compound, space group, system, functional, remark, result, measured
MgMoN2, P63/mmc, -, mBJ, -, calculated largest energy gap near the Fermi level 0.920 eV; calculated HOMO-LUMO energy gap ΔEHL 0.920 eV, -
YSc4AlN6, "P3m1, #156", -, SCAN+rVV10, -, calculated largest energy gap near the Fermi level 0.420 eV; calculated HOMO-LUMO energy gap ΔEHL 0.420 eV, -
post-perovskite MgGeO3, -, "point defect Nb(Mg), 1 in 6", HSE, "doubtful: the moment doesn't fit the electron count, so bands are partly filled on this k-mesh", calculated largest energy gap near the Fermi level 3.214 eV; calculated HOMO-LUMO energy gap ΔEHL 0.000 eV; net spin magnetisation per cell 1.499 μB; largest local spin magnetic moment μ_spin 1.427 μB, "undoped MgGeO3 (Pbca): optical gap = 5.68 eV (polycrystal, 295 K, diffuse reflectance)"
CaB2S4, Cc, -, HSE, -, calculated largest energy gap near the Fermi level 3.572 eV; calculated HOMO-LUMO energy gap ΔEHL 3.572 eV, -
ZrGeO4, "C2/c, #15", -, HSE, -, calculated largest energy gap near the Fermi level 5.849 eV; calculated HOMO-LUMO energy gap ΔEHL 5.849 eV, -
CaTeO4, "P2/c, #13", -, RS-DDH, -, calculated largest energy gap near the Fermi level 4.776 eV; calculated HOMO-LUMO energy gap ΔEHL 4.776 eV, -
Mn2FeC6N6, "P-31m, #162", "point defect V(N) (q = 0), 30-atom cell", DD-r²SCANH, doubtful, calculated largest energy gap near the Fermi level 3.354 eV; calculated HOMO-LUMO energy gap ΔEHL 3.354 eV; net spin magnetisation per cell 3 μB; largest local spin magnetic moment μ_spin 4.549 μB, -
SrGaF5, "C2/c, #15", "point defect O(F) (site 3 of 3), 1 in 20", HSE, doubtful, calculated largest energy gap near the Fermi level 3.841 eV, -
KLiCu2Br4, "I222, #23", "point defect Na(Li), 1 in 4", HSE, -, calculated largest energy gap near the Fermi level 3.376 eV; calculated HOMO-LUMO energy gap ΔEHL 3.376 eV, -
MgIn2HfO6, "R3, #146", "point defect In(Hf) (q = 0), 40-atom cell", HSE, -, calculated largest energy gap near the Fermi level 3.686 eV; calculated HOMO-LUMO energy gap ΔEHL 0.000 eV; net spin magnetisation per cell 1 μB; largest local spin magnetic moment μ_spin 0.164 μB, -
Pb2CdSSe2, "I4mm, #107", "point defect S(Cd) (q = 0), 30-atom cell", MS-B86bl, -, calculated largest energy gap near the Fermi level 0.702 eV; calculated HOMO-LUMO energy gap ΔEHL 0.000 eV, -
GeSi5, "R3, #146", "point defect Si(Ge) (q = 0) (site 1 of 2), 48-atom cell", DD-r²SCANH, -, calculated largest energy gap near the Fermi level 0.972 eV; calculated HOMO-LUMO energy gap ΔEHL 0.972 eV, -